First-principles data

1. TiNiCuAl (No. 187): HSE06 volume 13.5 Å³ per atom
2. LaCo2SnSi (No. 107): r2SCAN+rVV10 volume 18.0 Å³ per atom
3. CsGaS2-mC16: MACE-MPA-0 (machine-learned potential) volume 33.1 Å³ per atom [experiment: volume 30.83 Å³/atom (diffraction)]
4. LaNi2Mg (No. 166): r2SCAN+SOC volume 19.6 Å³ per atom
5. Zr3SSe5 (No. 156): r2SCAN+D3(BJ) volume 25.1 Å³ per atom
6. ZrCuNi3Ga (No. 160): r2SCAN+rVV10 volume 12.8 Å³ per atom
7. Cu3Zn5 (No. 65): r²SCAN volume 12.8 Å³ per atom
8. SnSi2O6 (No. 46): rigid-ion Morse (force field) volume 14.2 Å³ per atom